DFT results

YN (Fm-3m, cubic); LDA; lattice constant a: 4.810 Å; density: 6.144 g/cm³; mean distance to the nearest neighbour: 2.405 Å; shortest distance between two atoms: 2.405 Å [measured: a = 4.877 Å (NaCl type, 296 K), density 5.89 g/cm³ (X-ray density)]
orthorhombic SrZrO3(100) slab (Pnma, orthorhombic), 5.8 Å film; optB88-vdW; electron affinity: 1.40 eV
TaVC2(110) slab (P4/mmm, tetragonal), 4.3 Å film; revPBE+SOC; density of states within about 0.2 eV of the Fermi level: 0.480 states/eV per atom
YRe2GeC (Cmcm, orthorhombic); optB88-vdW (remark: doubtful: it includes the strain energy of another functional's geometry); energy of formation: -0.32 eV per atom
PtPdGeSi(010) slab (Pmc21, orthorhombic), 12.2 Å film; r2SCAN+SOC (remark: doubtful: it includes the strain energy of another functional's geometry); surface energy: 1.62 J/m²
BeSnP2(110) slab (I-42d, tetragonal), 3.8 Å film; PBE; ionization potential: 5.30 eV
Cu3Au-type MnPt3, copper dopant on a manganese site (CuMn), 1 in 8; r2SCAN (remark: doubtful: it includes the strain energy of another functional's geometry); substitution energy: 1.66 eV
ordered ZnSe0.5S0.5 (P-4m2, tetragonal); SevenNet-l3i5+D3(BJ) (machine-learned potential); energy of mixing from ZnS and ZnSe in the F-43m structure: 8.573 meV/atom
β-Ge3N4, neutral native nitrogen interstitial (N_i), 42-atom cell, N-rich; r2SCAN; defect formation energy: 4.74 eV
FeNbO4 (F222), Mg substituting for Fe, 1 in 6; PBEsol; calculated widest gap near the Fermi level: 0.220 eV; calculated gap between filled and empty levels: 0.220 eV [measured: undoped FeNbO4 (alloy, Pbcn): band gap 2.08 eV (photoelectrochemical spectral response)]
WN (P63mc, hexagonal), neutral nitrogen-site vacancy (VN), 36-atom cell, W-rich; SevenNet-l3i5 (machine-learned potential); defect formation energy: 1.29 eV
Janus SnSSe, sheet, 4 layers; PBE+D3(BJ) (remark: doubtful); ionization potential: 6.36 eV
rock-salt PbSe(001) slab (Fm-3m, cubic), 9.4 Å film; PET-OMAD-S (machine-learned potential); surface energy: 0.28 J/m²
Ge2Si (P21/m), As substituting for Si, 1 in 8; r2SCAN; calculated gap between filled and empty levels: 0.000 eV
hcp Cu (P63/mmc), (0001) surface, 10.3 Å film; PBE; density of states within about 0.2 eV of the Fermi level: 0.354 states/eV per atom
CoAl2(001) slab (P2/m, monoclinic), 12.7 Å film; PBE; work function: 4.39 eV
NiSe, (11-20) film, about 10 Å thick; PBEsol; lattice constant a: 3.288 Å; lattice constant b: 6.086 Å; mean distance to the nearest neighbour: 2.318 Å; height between the outermost atoms: 8.431 Å
SrZn2Sb2 (P-3m1, trigonal); rSCAN; density of states within about 0.4 eV of the Fermi level: 0.035 states/eV per atom
GaBi(100) slab (P4/nmm, tetragonal), 11.7 Å film; PBE; mean distance to the nearest neighbour: 2.896 Å; distance between the film's outermost nuclei: 9.424 Å; shortest distance between two atoms: 2.838 Å
Mg3Cd3SeTe5 (Cm, monoclinic); PBEsol+D3(BJ) (remark: doubtful: it includes the strain energy of another functional's geometry); energy of mixing from Cd6SeTe5 and Mg6SeTe5 in the Cm structure: 3.919 meV/atom
ordered MgSn0.5Si0.5N2 (I-4, tetragonal), gallium dopant on a tin site (GaSn), 1 in 4; PET-OMat-S (machine-learned potential); substitution energy: 0.10 eV
ordered Ge1.5Si1.5N4 (Imm2, orthorhombic), aluminum dopant on a silicon site (AlSi) (6-fold site), 1 in 6; PBEsol (remark: doubtful: the moment doesn't fit the electron count, so bands are partly filled on this k-mesh); net spin moment of the cell: 0.892 μB; largest spin moment on one atom: 0.067 μB
ordered InP0.2As0.8 (R3m, rhombohedral); PET-OMat-S (machine-learned potential); volume: 29.0 Å³ per atom
4H-Ge (P63/mmc), Ga substituting for Ge (site 2 of 2), 3.12% Ga; PBE; lattice constant a: 4.069 Å; lattice constant c: 13.38 Å; mean distance from the doped site to its 4 nearest neighbours: 2.478 Å; change in volume per atom: 0.056 %
ordered ZrS1.5Se0.5 (P3m1, trigonal), neutral sulfur-site vacancy (VS) (site 2 of 3), 24-atom cell; PBE+D3(BJ) (remark: doubtful: the moment doesn't fit the electron count, so bands are partly filled on this k-mesh); net spin moment of the cell: 1.75 μB; largest spin moment on one atom: 0.210 μB
CoPt2Al2 (Imm2, orthorhombic); PBE; volume: 14.1 Å³ per atom
ordered Mg0.5Zn0.5O (R-3m, rhombohedral); r2SCAN; lattice constant a: 2.997 Å; lattice constant c: 29.33 Å; density: 5.313 g/cm³; mean distance to the nearest neighbour: 2.111 Å; shortest distance between two atoms: 2.097 Å
Nb2CS2, antimony dopant on a niobium site (SbNb) in a sheet, 1 in 14; PBE (remark: doubtful); work function: 5.35 eV
galena (PbS) (Fm-3m), (001) surface, 9.0 Å film; PBEsol; electron affinity: 3.64 eV [measured: PbS (Fm-3m): electron affinity 4.6 eV (300 K)]
Y2Zn17 (R-3m, rhombohedral); r2SCAN; density of states within about 0.4 eV of the Fermi level: 0.223 states/eV per atom
NiS2 (Pnma); PBE; density of states within about 0.4 eV of the Fermi level: 0.697 states/eV per atom
HfZrVTe6 (Cm); PBE+D3(BJ); density of states within about 0.2 eV of the Fermi level: 0.585 states/eV per atom; spin polarisation near the Fermi level: 56.91 %; largest spin moment on one atom: 1.496 μB